Ba3SrNb2O9 (P63/m): calculated and measured properties

Volume: calculated: r²SCAN+rVV10 16.3 Å³/atom; DFT-r2SCAN 16.52 Å³/atom; DFT-HSE06 16.47 Å³/atom | lab: 16.36 Å³/atom (diffraction)